Simulation summary

CdCl2 (cadmium chloride) [#166], ultrathin sheet, 1-layer; rev-vdW-DF2; ionization energy 8.13 eV
Ge2Sc2Se2Te3 [#8], (010) surface plane, 11.4 Å thick film; DFT-PBEsol; conduction band minimum below the vacuum level 3.96 eV
MnSiSb2 [#156], (11-20) surface plane, 4.0 Å thick film; DFT (LDA); largest atomic spin magnetic moment 4.709 Bohr magnetons
WMoTe4 (tungsten molybdenum telluride) [#187], neutral tellurium vacancy (VTe) (next to 3 Mo), 24-atom cell, chemical potentials of the pure elements; DFT-PBE (remark: doubtful: it includes the strain energy of another functional's geometry); defect formation enthalpy ΔHf 2.58 eV
TaNbSSe3 [P3m1], neutral Se vacancy (site 1 of 6), 36-atom cell, from the pure elements; PBE+D3(BJ); defect formation enthalpy ΔHf 2.52 eV
Ta2C (tantalum carbide) [#166]; DFT-PBEsol; volume per atom 13.7 A^3/atom; vs measured: Ta2C (P-3m1): volume = 13.77 Å³/atom (293 K, diffraction)
CdHgTe2 [R3m], (11-20) surface, 9.2 Å film; DFT-PBEsol; conduction band minimum below the vacuum level 4.14 eV
TaPO5, thin (100)-oriented layer, ~10 Å thick, indexed on the ordered crystal's axes, outermost O replaced by S; HSE06@PBE; conduction band minimum below the vacuum level 4.15 eV
La2NiPd3Zn3Ge3 [#156]; DFT-PBEsol; density of states within about 0.4 eV of the Fermi energy 0.461 states/eV per atom; formation energy referenced to the P6/mmm phases of La2Pd4Zn3Ge3 and La2Ni4Zn3Ge3 9.457 meV per atom
Li2TaNbO6 [R-3]; DFT-PBE (remark: without LO-TO splitting); highest Γ-point phonon frequency 868 cm-1
CdHgSTe [#156], (11-20) surface plane, 6.7 Å thick film; DFT-PBE; ionization energy 5.59 eV
Co-Pd compound Co5Pd2 [#166]; PW91 (remark: doubtful: it includes the strain energy of another functional's geometry); ΔEf 0.09 eV per atom
Li2AlInTe4 (lithium aluminum indium telluride) [#82]; DFT-PBEsol; bulk modulus 28 GPa
Cd3HgTeS3 [#8]; PBEsol+D3(BJ) (remark: doubtful: it includes the strain energy of another functional's geometry); ΔEf -0.45 eV per atom
Sn2Si3C4Ge [#156], neutral silicon vacancy (VSi) (next to 4 C), 40-atom cell, chemical potentials of the pure elements; DFT-PBE; defect formation enthalpy ΔHf 4.05 eV
SiO2 [I41/amd], (100) surface, 7.0 Å film; DFT-r2SCAN; average distance from each atom to its closest neighbor 1.692 angstrom; film thickness measured between the outermost atomic centers 5.454 angstrom; smallest interatomic separation 1.618 angstrom
InGaAl4N6 (indium gallium aluminum nitride) [#8]; MACE-MPA-0 (machine-learned potential); ΔEf -1.03 eV per atom
SbFeSe3 [R3], neutral Sb interstitial, 30-atom cell; DFT-PBEsol; maximum host-atom displacement 0.681 angstrom
K5Cl3Br2 [R-3m], (11-20) surface, 6.8 Å film; AM05; conduction band minimum below the vacuum level 0.75 eV
CeMn2Ge2 (cerium manganese germanide) [#139], (100) surface plane, 7.9 Å thick film; PET-OMat-S (machine-learned potential); γ_surf 1.53 J/m^2
WMo2 [I4/mmm], (001) surface, 4.7 Å film; DFT-PBE; calculated band gap 0.00 eV
ε-Ag3Sn [#59], (100) surface plane, 7.2 Å thick film; DFT-PBE; vacuum work function 4.30 eV
MgZn3O4 (magnesium zinc oxide) [#25], neutral oxygen vacancy (VO) (next to 2 Mg and 2 Zn), 32-atom cell, chemical potentials of the pure elements; DFT-r2SCAN; defect formation enthalpy ΔHf 5.21 eV
L12 AlCu3; DFT-PBEsol (remark: doubtful); density of states within about 0.4 eV of the Fermi energy 0.301 states/eV per atom